DFT results

According to r2SCAN meta-GGA, FeScTiS4 in Imma has a maximum local magnetic moment of 3.24 Bohr magnetons, a saturation magnetisation μ_0M_s of 0.26 T, a magnitude of the spin polarization at the Fermi level of 100 % and a lowest energy among non-FM spin configurations, referenced to FM of 20 meV per magnetic atom.

At the r2SCAN meta-GGA level, face-centered cubic Sr shows a maximum local magnetic moment of 0.06 Bohr magnetons, a saturation magnetisation μ_0M_s of 0.04 T, a magnitude of the spin polarization at the Fermi level of 3 % and a lowest energy among non-FM spin configurations, referenced to FM of 9 meV per magnetic atom.

At the r2SCAN meta-GGA level, tetragonal Sr<sub>4</sub>FeRuO<sub>8</sub> in P4/mmm (remark: the magnetic order is undecided) shows a maximum local magnetic moment of 3.21 Bohr magnetons, a saturation magnetisation μ_0M_s of 0.37 T, a magnitude of the spin polarization at the Fermi level of 51 % and a lowest energy among non-FM spin configurations, referenced to FM of 1 meV per magnetic atom.

According to r²SCAN+rVV10, cubic Cs<sub>2</sub>NaCeI<sub>6</sub> in Fm-3m (remark: the magnetic order is undecided) has a maximum local magnetic moment of 1.03 Bohr magnetons, a saturation magnetisation μ_0M_s of 0.03 T and a lowest energy among non-FM spin configurations, referenced to FM of 0.0 meV per magnetic atom.

At the r²SCAN+U level, WCl3 in R-3 shows a maximum local magnetic moment of 1.91 Bohr magnetons, a saturation magnetisation μ_0M_s of 0.00 T and a lowest energy among non-FM spin configurations, referenced to FM of -21.4 meV per magnetic atom.

At the r²SCAN+rVV10 level, trigonal Ni<sub>2</sub>Cr<sub>2</sub>O<sub>7</sub> in P-31m shows a maximum local magnetic moment of 1.47 Bohr magnetons, a saturation magnetisation μ_0M_s of 0.00 T and a magnitude of the spin polarization at the Fermi level of 0.0 %.

At the r2SCAN meta-GGA level, Mn2Ir in I4/mmm shows a maximum local magnetic moment of 3.71 Bohr magnetons, a saturation magnetisation μ_0M_s of 0.00 T, a magnitude of the spin polarization at the Fermi level of 0.0 % and a lowest energy among non-FM spin configurations, referenced to FM of -347.9 meV per magnetic atom.

At the r²SCAN+U level, cubic Rb<sub>2</sub>HgCoF<sub>6</sub> in Fm-3m shows a maximum local magnetic moment of 2.62 Bohr magnetons, a saturation magnetisation μ_0M_s of 0.00 T and a lowest energy among non-FM spin configurations, referenced to FM of -8.8 meV per magnetic atom.

According to r2SCAN meta-GGA, orthorhombic GdCrB<sub>4</sub> in Cmmm has a maximum local magnetic moment of 6.95 Bohr magnetons, a saturation magnetisation μ_0M_s of 0.00 T, a magnitude of the spin polarization at the Fermi level of 0.0 % and a lowest energy among non-FM spin configurations, referenced to FM of -130 meV per magnetic atom.

At the r²SCAN+U level, CoAlF6 in P-1 shows a maximum local magnetic moment of 3.19 Bohr magnetons, a saturation magnetisation μ_0M_s of 0.00 T and a lowest energy among non-FM spin configurations, referenced to FM of -2.3 meV per magnetic atom.

According to r²SCAN+U+rVV10, monoclinic Rb<sub>2</sub>CrTiCl<sub>6</sub> in C2/m (remark: the magnetic order is undecided) has a maximum local magnetic moment of 3.40 Bohr magnetons, a saturation magnetisation μ_0M_s of 0.00 T and a lowest energy among non-FM spin configurations, referenced to FM of -111.1 meV per magnetic atom.

At the GGA-PBE level, rhombohedral Li<sub>2</sub>Y<sub>3</sub>Mn<sub>2</sub>Te<sub>8</sub> in R-3m shows a maximum local magnetic moment of 4.14 Bohr magnetons, a saturation magnetisation μ_0M_s of 0.22 T, a magnitude of the spin polarization at the Fermi level of 100 % and a lowest energy among non-FM spin configurations, referenced to FM of 35 meV per magnetic atom.

According to GGA-PBE, tetragonal Ca<sub>2</sub>MnAsCl<sub>3</sub> in P4/mmm has a maximum local magnetic moment of 4.31 Bohr magnetons, a saturation magnetisation μ_0M_s of 0.00 T and a lowest energy among non-FM spin configurations, referenced to FM of -73 meV per magnetic atom.

According to r2SCAN meta-GGA, monoclinic Mg<sub>3</sub>V<sub>2</sub>O<sub>5</sub> in P2<sub>1</sub>/m has a maximum local magnetic moment of 2.11 Bohr magnetons, a saturation magnetisation μ_0M_s of 0.00 T and a lowest energy among non-FM spin configurations, referenced to FM of -291 meV per magnetic atom.

At the r2SCAN meta-GGA level, tetragonal U<sub>2</sub>Pd<sub>2</sub>Sn in P4/mbm shows a maximum local magnetic moment of 2.35 Bohr magnetons, a saturation magnetisation μ_0M_s of 0.00 T, a magnitude of the spin polarization at the Fermi level of 0.0 % and a lowest energy among non-FM spin configurations, referenced to FM of -25 meV per magnetic atom. As measured, it has an ordered moment of 2 μB (for U, 10 K, neutron diffraction).

According to r²SCAN+rVV10, monoclinic FeSb<sub>2</sub>Se<sub>4</sub> in C2/m has a maximum local magnetic moment of 3.39 Bohr magnetons, a saturation magnetisation μ_0M_s of 0.00 T and a lowest energy among non-FM spin configurations, referenced to FM of -31 meV per magnetic atom.

According to r²SCAN+rVV10, KVCl3 in P63/mmc has a maximum local magnetic moment of 2.35 Bohr magnetons, a saturation magnetisation μ_0M_s of 0.00 T and a lowest energy among non-FM spin configurations, referenced to FM of -178 meV per magnetic atom.

At the r²SCAN+U level, NiCr3O6 in P1 shows a maximum local magnetic moment of 2.34 Bohr magnetons, a saturation magnetisation μ_0M_s of 0.73 T and a lowest energy among non-FM spin configurations, referenced to FM of -18.2 meV per magnetic atom.

According to r²SCAN+rVV10, tetragonal UAsP in P4/nmm has a maximum local magnetic moment of 1.76 Bohr magnetons, a saturation magnetisation μ_0M_s of 0.00 T, a magnitude of the spin polarization at the Fermi level of 0.0 % and a lowest energy among non-FM spin configurations, referenced to FM of -6 meV per magnetic atom.

According to r²SCAN+U+rVV10, Cs2FeCl4 in I4/mmm has a maximum local magnetic moment of 3.59 Bohr magnetons, a saturation magnetisation μ_0M_s of 0.00 T and a lowest energy among non-FM spin configurations, referenced to FM of -37 meV per magnetic atom.

At the r²SCAN+rVV10 level, LaNi2SbO6 in P63/m shows a maximum local magnetic moment of 1.62 Bohr magnetons, a saturation magnetisation μ_0M_s of 0.00 T and a lowest energy among non-FM spin configurations, referenced to FM of -3 meV per magnetic atom.

According to r²SCAN+U, triclinic Fe<sub>7</sub>O<sub>9</sub>F<sub>3</sub> in P1 has a maximum local magnetic moment of 3.91 Bohr magnetons, a saturation magnetisation μ_0M_s of 0.29 T and a lowest energy among non-FM spin configurations, referenced to FM of -240.4 meV per magnetic atom.

According to r²SCAN+rVV10, orthorhombic CrOCl in Pmmn (remark: the magnetic order is undecided) has a maximum local magnetic moment of 2.44 Bohr magnetons, a saturation magnetisation μ_0M_s of 0.74 T and a lowest energy among non-FM spin configurations, referenced to FM of 0.1 meV per magnetic atom.

At the r2SCAN meta-GGA level, hexagonal Hf<sub>2</sub>Mn<sub>3</sub>Fe in P6<sub>3</sub>/mmc shows a maximum local magnetic moment of 2.94 Bohr magnetons, a saturation magnetisation μ_0M_s of 0.53 T, a magnitude of the spin polarization at the Fermi level of 1 % and a lowest energy among non-FM spin configurations, referenced to FM of -84.4 meV per magnetic atom.